Simulation summary

Crystal; Symmetry; Functional; Result; experimental value
TiGeO4; P2/c; r2SCAN; "high-frequency dielectric constant 5.50; lowest optical phonon frequency at Γ 166 1/cm; maximum phonon frequency ω_max at Γ (with NAC) 816 1/cm; mean infrared-active phonon frequency 275 1/cm"; -
CaB2O4-I; -; r2SCAN; "high-frequency dielectric constant 2.73; lowest optic-mode frequency ω_opt,min 75 1/cm; maximum phonon frequency ω_max at Γ (with NAC) 1604 1/cm; Pekar factor 1/ε_∞ − 1/ε_0 0.230"; -
PtK2As2; Cmcm; r2SCAN; "high-frequency dielectric constant 8.19; lowest optical phonon frequency at Γ 24 1/cm; maximum phonon frequency ω_max at Γ (with NAC) 290 1/cm"; -
CaO2; I4/mmm; HSE06; "high-frequency dielectric constant 2.96; lowest optical phonon frequency at Γ -44 1/cm; maximum phonon frequency ω_max at Γ (with NAC) 965 1/cm"; -
KCdCO3F; P-6m2; r2SCAN; "high-frequency dielectric constant 2.63; lowest optical phonon frequency at Γ -217 1/cm; maximum phonon frequency ω_max at Γ (with NAC) 1544 1/cm"; -
ScCuCs2Br6; Fm-3m; r2SCAN; "high-frequency dielectric constant 4.12; lowest optic-mode frequency ω_opt,min 22 1/cm; maximum phonon frequency ω_max at Γ (with NAC) 260 1/cm; ν(Cu) with the other atoms fixed 48 1/cm"; -
HfZnF6; R-3; r2SCAN; "high-frequency dielectric constant 2.20; lowest optical phonon frequency at Γ 90 1/cm; maximum phonon frequency ω_max at Γ (with NAC) 651 1/cm"; -
Zn4LiP3; R-3m; r2SCAN; "high-frequency dielectric constant 10.89; lowest optical phonon frequency at Γ -57 1/cm; maximum phonon frequency ω_max at Γ (with NAC) 376 1/cm"; -
HgTlLiTe2; I-4m2; r2SCAN; high-frequency dielectric constant 11.08; -
Pd3Cs2S4; Fmmm; r2SCAN; high-frequency dielectric constant 6.04; -
NbCu2KSe4; Ama2; r2SCAN; high-frequency dielectric constant 5.94; -
HgK2O2; I4/mmm; HSE06; "high-frequency dielectric constant 2.80; lowest optical phonon frequency at Γ 86 1/cm; maximum phonon frequency ω_max at Γ (with NAC) 706 1/cm"; -
BiSI; Pnma; r2SCAN; high-frequency dielectric constant 7.42; -
Cs2KSc3Zr2S10; Cm; r2SCAN; high-frequency dielectric constant 5.24; -
LiBaF3; Pm-3m; r2SCAN; "high-frequency dielectric constant 2.50; lowest optic-mode frequency ω_opt,min 138 1/cm; maximum phonon frequency ω_max 501 1/cm"; -
CuScS2; P3m1; r2SCAN; "high-frequency dielectric constant 9.32; lowest optic-mode frequency ω_opt,min 100 1/cm; maximum phonon frequency ω_max at Γ (with NAC) 394 1/cm; maximum principal refractive index n_max 3.05; largest principal Born effective charge of Sc 4.54 e"; -
WMo4Te4Se6; Cm; PBEsol; "high-frequency dielectric constant 14.61; lowest optical phonon frequency at Γ 44 1/cm; maximum phonon frequency ω_max at Γ (with NAC) 339 1/cm; average Born effective charge of W -1.99 e; maximum principal refractive index n_max 4.23"; -
β-Ca2SiO4; P21/c; r2SCAN; "high-frequency dielectric constant 3.10; lowest optic-mode frequency ω_opt,min 101 1/cm; maximum phonon frequency ω_max at Γ (with NAC) 1059 1/cm; Pekar factor 1/ε_∞ − 1/ε_0 0.240"; -
TiPbO3; R-3c; r2SCAN; high-frequency dielectric constant 7.59; TiPbO3 (P4mm): electronic permittivity 7 (300 K)
LuPO4; P6222; r2SCAN; "high-frequency dielectric constant 2.82; lowest optical phonon frequency at Γ 35 1/cm; maximum phonon frequency ω_max at Γ (with NAC) 1181 1/cm"; -
CaLiBO3; P63/m; r2SCAN; "high-frequency dielectric constant 2.72; lowest optic-mode frequency ω_opt,min 118 1/cm; maximum phonon frequency ω_max at Γ (with NAC) 1356 1/cm; Pekar factor 1/ε_∞ − 1/ε_0 0.231"; -
ZrCuCsSe3; Cmcm; r2SCAN; high-frequency dielectric constant 8.48; -
Sn2CsBr5; Ima2; r2SCAN; high-frequency dielectric constant 4.41; -
ZnLi2Ge; F-43m; r2SCAN; "high-frequency dielectric constant 21.65; lowest optical phonon frequency at Γ 171 1/cm; maximum phonon frequency ω_max at Γ (with NAC) 376 1/cm"; -
TaCsB2O6; Cm; r2SCAN; "high-frequency dielectric constant 3.23; lowest optical phonon frequency at Γ 53 1/cm; maximum phonon frequency ω_max at Γ (with NAC) 1502 1/cm; mean infrared-active phonon frequency 105 1/cm"; -
NbYO4; P2/c; HSE06; "high-frequency dielectric constant 4.27; lowest optical phonon frequency at Γ 137 1/cm; maximum phonon frequency ω_max at Γ (with NAC) 862 1/cm"; -
SnP2S6; R3; r2SCAN; high-frequency dielectric constant 6.22; electronic permittivity 4.551 (single crystal, along c, constant term A)
Ti2BaO5; C2/m; r2SCAN; high-frequency dielectric constant 5.10; -
AlLi3F6; R-3; r2SCAN; "high-frequency dielectric constant 1.92; lowest optic-mode frequency ω_opt,min 160 1/cm; maximum phonon frequency ω_max at Γ (with NAC) 728 1/cm; Pekar factor 1/ε_∞ − 1/ε_0 0.387"; -
ZrMgO3; R3c; r2SCAN; "high-frequency dielectric constant 4.02; lowest optical phonon frequency at Γ 199 1/cm; maximum phonon frequency ω_max at Γ (with NAC) 756 1/cm"; -
rhombohedral TiBaO3; R3m; HSE06; "high-frequency dielectric constant 4.78; lowest optical phonon frequency at Γ 167 1/cm; maximum phonon frequency ω_max at Γ (with NAC) 726 1/cm"; TiBaO3 (P4mm): electronic permittivity 5.76 (square of refractive index)
K3NaS2O8; P-3m1; r2SCAN; "high-frequency dielectric constant 2.27; lowest optic-mode frequency ω_opt,min 51 1/cm; maximum phonon frequency ω_max at Γ (with NAC) 1245 1/cm; Pekar factor 1/ε_∞ − 1/ε_0 0.304"; -